First-principles data

Formula; Symmetry; System; Functional; Remark; Result; expt.
MnTiVSe4; P1, no. 1; Ti-site Hf (Hf(Ti)), 1 in 4; HSE06; -; "lattice constant a 7.171 Å; lattice parameter b 7.350 Å; unit-cell edge length c 7.359 Å; average distance from the impurity site to the 6 nearest atoms 2.666 Å; lattice volume change on a per-atom basis 1.782 %"; -
TiHf4NbC6; P3m1, no. 156; -; MVS; -; density of electronic states g(E) within roughly 0.4 eV on either side of the Fermi level 0.176 states/eV per atom; -
MgIn2SnO6; R3, no. 146; neutral Mg on the Sn site (Mg(Sn)), 40-atom cell; PBEsol; -; "total magnetization of the cell 1.999 μ_B; maximum spin magnetic moment on a single atom 0.199 μ_B"; -
MgCd2S3; Cmc2_1, no. 36; -; PET-OMAD-S (machine-learned potential); -; formation energy from the elements -0.90 eV/atom; -
(1 0 0) ordered In2S1.5Se1.5 surface; C2, no. 5; 14.7 Å film; HSE06; -; ionization energy 6.38 eV; -
gamma-Si3N4; Fd-3m; Rh substituting for Si (4-fold site), 16.7% Rh; TASK; doubtful: the moment doesn't fit the electron count, so bands are partly filled on this k-mesh; "calculated largest E_g near the Fermi energy 2.654 eV; calculated ε(lowest unoccupied) − ε(highest occupied) 0.000 eV"; undoped Si3N4 (cubic spinel, Fd-3m): band gap = 4.8 eV (powder, soft X-ray absorption and emission spectroscopy)
ZrRu2Ge2; I4/mmm; -; HISS; -; "C33 327.2 GPa; C44 62.28 GPa; ν_H 0.327; speed of sound (longitudinal, polycrystalline) 5.831 km/s; shear sound speed (polycrystalline) 2.955 km/s; θ_D^el 389.5 K"; -
(10-11) Ti2Cr2C3 surface; R-3m, no. 166; 5.1 Å film; PBEsol; -; "average nearest-neighbor distance ⟨d_NN⟩ 1.891 Å; slab thickness between the outermost nuclei 3.770 Å; separation of the closest pair of atoms 1.801 Å"; -
YRuZn2; I4/mmm, no. 139; -; PET-OMat-S (machine-learned potential); -; softest optical mode frequency at q = 0 (negative if unstable) 97.06 cm^-1; -
Co2Pd2PtMn4; C2/m, no. 12; -; TM; -; "density of electronic states g(E) within roughly 0.4 eV on either side of the Fermi level 1.057 states/eV per atom; spin polarisation near the Fermi level 22.03 %; maximum spin magnetic moment on a single atom 3.442 μ_B"; -
ordered KPbAs0.5Sb0.5; P3m1, no. 156; -; HSE06; -; "calculated largest E_g near the Fermi energy 0.597 eV; calculated ε(lowest unoccupied) − ε(highest occupied) 0.597 eV"; -
CdZn3S2Se2; Cm; (010) surface, 5.9 Å film; HSE06; -; calculated min. direct gap 2.959 eV; -
HfPtS2Se2; P3m1, no. 156; neutral S on the Se site (S(Se)) (next to 3 Pt), 24-atom cell; HSE06+D3(BJ); -; "calculated largest E_g near the Fermi energy 1.048 eV; calculated ε(lowest unoccupied) − ε(highest occupied) 1.048 eV"; -
(0 1 0) Ti4CoAl3 surface; Cm, no. 8; 7.5 Å film; r2SCAN; -; surface energy γ 1.93 J/m²; -
Hf3AuCu2Zn3; P-62m; -; MACE-MPA-0 (machine-learned potential); doubtful: it relaxed to a cell whose proportions differ from the given one's by over 8%; average volume per atom 16.8 Å³/atom; -
MgCdZnTe3; Cm, no. 8; -; PBEsol; -; average volume per atom 31.7 Å³/atom; -
CdZnSe2; Pmn21; (100) surface, 8.2 Å film; rev-vdW-DF2; -; ionization energy 5.97 eV; -
YTi2Co3; P4/mmm, no. 123; -; MACE-MPA-0 (machine-learned potential); without LO-TO splitting; highest-frequency Γ mode without LO–TO splitting 273 cm^-1; -
boron subphosphide; R-3m, no. 166; -; WC; -; conduction-band effective mass 0.37 m_e; -
(1 1 0) La5As4Bi surface; I4/mmm, no. 139; 9.3 Å film; HSE06; -; calculated energy gap 0.00 eV; -
ordered NbCu2Al0.5Ga0.5; P4/mmm, no. 123; -; PBEsol; -; average volume per atom 13.7 Å³/atom; -
MgLaSn2; I-42m, no. 121; Mg-site Zn (Zn(Mg)), 1 in 8; PBEsol; -; density of electronic states g(E) within roughly 0.4 eV on either side of the Fermi level 0.337 states/eV per atom; -
silicon diselenide; P-4m2, no. 115; two-dimensional structure, 1 layer; SCAN+rVV10; -; calculated energy gap 1.45 eV; bulk SiSe2 (phase not stated): band gap = 2.4 eV
(0 0 1) Pd3AgZn surface; C2/m, no. 12; 7.0 Å film; PET-MAD-S 1.6 (machine-learned potential); -; surface energy γ 1.45 J/m²; -